Simulation summary

DFT-r2SCAN run on Zr2N [P42/mnm], (301) surface finished: work function = 3.1 eV
DFT-HSE06 run on delafossite CuInO2 [R-3m, No. 166] finished: volume = 14 Å³/atom; vs expt.: volume = 13.60 Å³/atom (diffraction)
DFT-r2SCAN run on Nb2Fe3Co [P6_3/mmc, No. 194] finished: ratio of the second-greatest to the greatest of the three principal plasma energies = 0.82, share of sunlight that a flat surface absorbs = 38 %, transmittance of daylight through a film 10 nm thick = 15 %, plasmonic quality −ε1/ε2 at 633 nm = 0.02, reflectance at 633 nm = 62 %, contrast of the reflectance between polarisations at 633 nm = 1 points
Boltzmann equation in r2SCAN, with O's mass set to 40 run on LaGdO2 [R-3m, No. 166], temperature: 300, grain: 50, mass of: O, mass: 40.0 (remark: without scattering by electrons or spins; metallic, and in good metals electrons carry most of the heat; the lattice part leaves out scattering by electrons, so may be too high) finished: lattice thermal conductivity along b at 300 K by the Boltzmann equation in r2SCAN, with one element's mass changed = 13.55 W/(m K), lattice thermal conductivity along c at 300 K by the Boltzmann equation in r2SCAN, with one element's mass changed = 9.50 W/(m K), mean lattice thermal conductivity in grains of 50 nm at 300 K by the Boltzmann equation in r2SCAN, with one element's mass changed = 6.41 W/(m K)
DFT-r2SCAN run on La3ZnSi3 [Cmcm] finished: largest atomic moment = 0.15 μB, magnetisation = 0.07 T, size of the spin polarisation at Fermi level = 21 %
DFT-r2SCAN run on CdBeSe2 [I-42d, No. 122] finished: volume = 22 Å³/atom
DFT-r2SCAN run on MgB [R-3m, No. 166] finished: plasma energy in r2SCAN = 5.79 eV, resistivity at 300 K of a square wire 8 nm wide in r2SCAN = 18.9 μΩ cm, phonon-limited resistivity at 77 K by Ziman's formula in r2SCAN = 0.26 μΩ cm, Drude lifetime of the electrons at 300 K in r2SCAN = 25.2 fs, rise of the phonon-limited resistivity with temperature at 300 K in r2SCAN = 0.559 % per K, ratio of the highest to the lowest resistivity by direction in r2SCAN = 1.66
r2SCAN+U run on BiCo2BP2O10 [P2_1/m, No. 11] finished: density = 5.31 g/cm³, energy above competing phases = -7 meV/atom; vs expt.: BiCo2BP2O10 (phase not stated): density = 5.319 g/cm³ (single crystal, calculated from X-ray cell)
DFT-r2SCAN run on MnIr2 [Cm, No. 8], (101)-oriented surface finished: surface energy = 2.4 J/m2
DFT-r2SCAN run on Ta2Fe3Ga [P6_3/mmc, No. 194], (10-10)-oriented surface finished: work function = 4.5 eV
r2SCAN+rVV10 run on Ag2Cl3 [R-3c, No. 167] finished: volume = 22 Å³/atom
r2SCAN+rVV10 run on Cs2HgTe2 [I4/mmm] finished: density = 4.38 g/cm³, energy above competing phases = 80 meV/atom, cohesive energy = 2.34 eV/atom
DFT-r2SCAN run on A15 W, (100)-oriented surface finished: surface energy = 3.6 J/m2; vs expt.: W (Im-3m): mean surface energy = 2.8 J/m² (crystal-vapor)
r2SCAN+rVV10 run on BaCdBi2 [I4/mmm, No. 139], (105)-oriented surface finished: surface energy = 0.6 J/m2
r2SCAN, with independent particles run on SrAu9Zn3 [C2/m, No. 12] finished: film's extinction coefficient k at 365 nm = 2.15, film's refractive index n at 365 nm = 1.44
r2SCAN+U run on Ni5(SeO3)4Br2 [P-1, No. 2] finished: bulk modulus = 58 GPa
G₀W₀@PBEsol run on Co3B [Pnma, No. 62] finished: lifetime of electrons at 2 eV by G0W0 from PBEsol = 2.8 fs, inelastic mean free path of electrons at 2 eV by G0W0 from PBEsol = 1.1 nm, inelastic mean free path of electrons at 5 eV by G0W0 from PBEsol = 0.6 nm, lifetime of holes at 2 eV by G0W0 from PBEsol = 2.1 fs, inelastic mean free path of holes at 2 eV by G0W0 from PBEsol = 0.2 nm, ratio of majority to minority electrons' paths at 2 eV by G0W0 from PBEsol = 4.5
HSE06, on the structure from r2SCAN+U, of the electrons alone, at long wavelengths run on Li4CuNi3(PO4)4 [Pm, No. 6] finished: birefringence = 0.036, refractive index = 1.735
an optimally tuned hybrid run on CdI2-type SiS2 [P-3m1] finished: calculated band gap = 2.6 eV
DFT-HSE06 run on ZrGeTe4 [Cmc2_1, No. 36] finished: calculated band gap = 0.8 eV; vs expt.: band gap = 0.5 eV (photoresponse onset)
r2SCAN+rVV10 run on Tl2HfSeS2 [P2_1/m, No. 11] finished: density = 7.80 g/cm³, energy above competing phases = -6 meV/atom, cohesive energy = 4.51 eV/atom
DFT-HSE06 run on CaThNb2O8 [C2] finished: volume = 13 Å³/atom
DFT-HSE06 run on In2WO6 [P42/mnm] finished: volume = 12 Å³/atom
DFT-r2SCAN run on Sc3Ti2Si3 [P63/mcm] finished: density = 3.69 g/cm³, energy above competing phases = 13 meV/atom, cohesive energy = 5.22 eV/atom, states at Fermi level = 0.67 per eV per atom
r2SCAN+U run on GdTiSbO6 [P312, No. 149] finished: shear modulus = 71 GPa, Young's modulus = 185 GPa
DFT-r2SCAN run on Al2WO6 [P4_2/mnm, No. 136] finished: density = 6.40 g/cm³, energy above competing phases = 13 meV/atom, cohesive energy = 6.43 eV/atom
a calculation of effective masses (r2SCAN on HSE06's structure, without spin-orbit coupling) run on ordered Ga0.2Al0.8Sb [Imm2, No. 44] finished: density-of-states mass of the electrons = 0.42 mₑ, density-of-states mass of the holes = 1.16 mₑ, mean hole mass = 0.37 mₑ, electrons' least distance to the next band, among the states near their edge = 0.14 eV, electron mass in the lightest direction = 0.14 mₑ, electron mass in the heaviest direction = 0.48 mₑ
DFT-r2SCAN run on ZnMnSnO4 [P4_122, No. 91] finished: net magnetic moment = 0.0 μB/atom
the Bethe-Salpeter equation (on r2SCAN's bands, from G0W0's gap) run on beta-SeO2 [Pmc2_1, No. 26] finished: calculated photon energy of the first bright exciton (counted from G0W0's gap) = 5.09 eV
DD-RSH-CAM with spin-orbit coupling run on KInTe2 [I4/mcm, No. 140] finished: calculated excess of the least direct gap over the band gap by DD-RSH-CAM = 0.37 eV
DFT-r2SCAN run on Y2MgSi2 [P4/mbm, No. 127] finished: net magnetic moment = 0.0 μB/atom
DFT-r2SCAN run on Co2CuGe2 [Pmma, No. 51] finished: resistivity times mean free path = 11.7 10⁻¹⁶ Ω m², resistivity times mean free path, along the best axis = 6.5 10⁻¹⁶ Ω m², resistivity times mean free path, along the worst axis = 28.0 10⁻¹⁶ Ω m², spin polarisation of the current, negative for the minority spin = 5 %